DFT results

With PBE, we obtain for monticellite (calcium magnesium orthosilicate) an elastic modulus C33 of 210 GPa, an elastic modulus C44 of 56.1 GPa and an elastic modulus C66 of 48.0 GPa.
With PBE+U, we obtain for YIG (YIG) an elastic modulus C33 of 237 GPa, an elastic modulus C44 of 68.1 GPa and an elastic modulus C66 of 68.1 GPa. As measured, it has a C44 of 76.4 GPa (298 K).
With rev-vdW-DF2, we obtain for rock-salt silver chloride (Fm-3m, #225) an elastic modulus C33 of 70.4 GPa, an elastic modulus C44 of 5.0 GPa and an elastic modulus C66 of 5.0 GPa. In the lab, AgCl (Fm-3m) shows a C44 of 6.25 GPa (NaCl structure, single crystal, 298 K).
With PBE0, we obtain for aluminum nitride an elastic modulus C33 of 380 GPa, an elastic modulus C44 of 123 GPa and an elastic modulus C66 of 134 GPa. As measured, it has a C33 of 395 GPa (wurtzite), a C44 of 125 GPa (wurtzite, 298 K) and a C66 of 135 GPa (wurtzite, 300 K, from (C11-C12)/2).
With vdW-DF-cx, we obtain for α-arsenic tritelluride (C2/m, #12) an elastic modulus C33 of 53.9 GPa, an elastic modulus C44 of 49.1 GPa and an elastic modulus C66 of 19.4 GPa.
Calculations on LiYF4 (I41/a) with rVV10 yield an elastic modulus C33 of 161 GPa, an elastic modulus C44 of 39.5 GPa and an elastic modulus C66 of 23.5 GPa. As measured, it has a C33 of 156 GPa (single crystal), a C44 of 40.6 GPa (ultrasonic) and a C66 of 17.7 GPa (tetragonal, single crystal, 298 K).
Calculations on corundum-type Ti2O3 (R-3c) with r2SCAN+D3 yield an elastic modulus C33 of 324 GPa, an elastic modulus C44 of 114 GPa and an elastic modulus C66 of 99.4 GPa.
With AM05, we obtain for perovskite potassium nickel trifluoride an elastic modulus C33 of 151 GPa, an elastic modulus C44 of 34.7 GPa and an elastic modulus C66 of 34.7 GPa.
With LDA, we obtain for half-Heusler ZrCoSb (F-43m) an elastic modulus C33 of 311 GPa, an elastic modulus C44 of 75.7 GPa and an elastic modulus C66 of 75.7 GPa.
With vdW-DF-cx, we obtain for uvarovite (Ca3Cr2Si3O12) an elastic modulus C33 of 294 GPa, an elastic modulus C44 of 79.7 GPa and an elastic modulus C66 of 79.7 GPa. Experiment gives it a C44 of 84 GPa (uvarovite, garnet, single crystal, 298 K).
Calculations on cobalt triantimonide (Im-3, #204) with r2SCAN0 yield an elastic modulus C33 of 215 GPa, an elastic modulus C44 of 64.7 GPa and an elastic modulus C66 of 64.7 GPa.
With rev-vdW-DF2, we obtain for modified-fluorite ruthenium(IV) oxide an elastic modulus C33 of 479 GPa, an elastic modulus C44 of 166 GPa and an elastic modulus C66 of 166 GPa. Measurements on it find a C44 of 144 GPa (cubic Pa-3, Brillouin scattering).
With AM05, we obtain for sodium bromate (P2_13, #198) an elastic modulus C33 of 45.3 GPa, an elastic modulus C44 of 14.3 GPa and an elastic modulus C66 of 14.3 GPa. As measured, it has a C44 of 15.06 GPa (single crystal).
Calculations on Cu2 Y1 (Imma, #74) with r2SCAN+D4 yield an elastic modulus C33 of 126 GPa, an elastic modulus C44 of 12.6 GPa and an elastic modulus C66 of 12.6 GPa.
With vdW-DF3-opt2, we obtain for hafnium nickel tin half-Heusler an elastic modulus C33 of 252 GPa, an elastic modulus C44 of 75.3 GPa and an elastic modulus C66 of 75.3 GPa.
With r2SCANh, we obtain for C2 Mg1 Na2 O6 (R-3, #148) an elastic modulus C33 of 109 GPa, an elastic modulus C44 of 25.8 GPa and an elastic modulus C66 of 69.7 GPa.